DFT (r2SCAN) gives Ag$_{2}$Cu$_{5}$ in #12 a volume per atom of 13 Å³/atom.

DFT (r2SCAN) predicts that a statistically disordered mixed crystal of In$_{6}$W$_{0.75}$Te$_{0.25}$O$_{12}$ in #148 has a volume per atom of 12 Å³/atom.

DFT (r2SCAN) gives a statistically disordered mixed crystal of Hf$_{0.75}$Nb$_{0.25}$O$_{2}$ in #14 a volume per atom of 11 Å³/atom.

DFT (r2SCAN) gives a statistically disordered mixed crystal of Lu$_{0.25}$Tb$_{0.75}$VO$_{4}$ in #141 a volume per atom of 13 Å³/atom.

r²SCAN+rVV10 gives a random alloy of As1.25Ni0.75Se3 in P21/c (remark: The cell didn't keep the structure that is given, since its atoms moved up to 1.1 Å from their sites and it was strained by 7%, so its values are those of a distorted form) a volume per atom of 24 Å³/atom.

DFT (r2SCAN) gives a random alloy of Cu2SiSe1.125S1.875 in Cc a volume per atom of 19 Å³/atom.

r²SCAN+rVV10 gives a statistically disordered mixed crystal of Bi$_{1.5}$Cr$_{0.5}$S$_{3}$ in #1 (remark: The cell didn't keep the structure that is given, since its atoms moved up to 1.3 Å from their sites, so its values are those of a distorted form) a volume per atom of 24 Å³/atom.

r²SCAN+rVV10 predicts that Pt2CrSe6 in C2/m has a volume per atom of 22 Å³/atom.

r²SCAN+rVV10 gives PdTa$_{2}$Se$_{5}$ in #63 a volume per atom of 23 Å³/atom.

r²SCAN+rVV10 predicts that Bi$_{2}$Hf in #69 has a volume per atom of 28 Å³/atom.

r²SCAN+rVV10 gives C$_{3}$H$_{4}$KN$_{7}$O in #4 a volume per atom of 11 Å³/atom. Measurements on it find a volume of 11.08 Å³/atom (153 K, diffraction).

DFT (r2SCAN) predicts that a random alloy of Y0.492Ho0.508N in Fm-3m has a volume per atom of 14 Å³/atom.

DFT (r2SCAN) gives a statistically disordered mixed crystal of Fe$_{0.75}$Cd$_{0.25}$Pt in #123 a volume per atom of 15 Å³/atom.

DFT (r2SCAN) gives a statistically disordered mixed crystal of Mn$_{0.5}$In$_{0.5}$Pd$_{3}$ in #139 a volume per atom of 15 Å³/atom.

DFT (r2SCAN) gives a statistically disordered mixed crystal of AlP$_{0.492}$As$_{0.508}$ in #216 a volume per atom of 22 Å³/atom.

DFT (r2SCAN) gives a statistically disordered mixed crystal of Pt$_{0.75}$Rh$_{0.25}$ in #225 a volume per atom of 15 Å³/atom.

DFT (r2SCAN) predicts that a statistically disordered mixed crystal of SrSc$_{0.5}$Tb$_{1.5}$S$_{4}$ in #62 has a volume per atom of 24 Å³/atom.

DFT (r2SCAN) gives AlYO$_{3}$ in #62 a volume per atom of 10 Å³/atom. In the lab, AlYO3 (P63/mmc) shows a volume of 12.34 Å³/atom (diffraction).

DFT (r2SCAN) predicts that columbite-type V$_{2}$ZnO$_{6}$ has a volume per atom of 10 Å³/atom. In the lab, V2ZnO6 (C2) shows a volume of 11.07 Å³/atom (diffraction).

DFT (r2SCAN) predicts that Ag$_{2}$SiO$_{3}$ in #19 has a volume per atom of 13 Å³/atom. As measured, it has a volume of 13.35 Å³/atom (diffraction).

DFT (r2SCAN) gives a statistically disordered mixed crystal of Cu$_{0.746}$Rh$_{0.254}$ in #225 a volume per atom of 12 Å³/atom.

DFT (r2SCAN) predicts that a random alloy of Ca0.5Ba0.5F2 in Pnma (remark: The cell didn't keep the structure that is given, since its atoms lie 0.36 Å (rms) from their sites, so its values are those of a distorted form) has a volume per atom of 15 Å³/atom.

DFT (r2SCAN) predicts that a statistically disordered mixed crystal of Mo$_{1.476}$Nb$_{0.524}$C in #162 has a volume per atom of 13 Å³/atom.

DFT (r2SCAN) gives a statistically disordered mixed crystal of Hf$_{0.733}$Mg$_{0.267}$Rh in #221 (remark: The cell didn't keep the structure that is given, since it was strained by 5%, so its values are those of a distorted form) a volume per atom of 17 Å³/atom.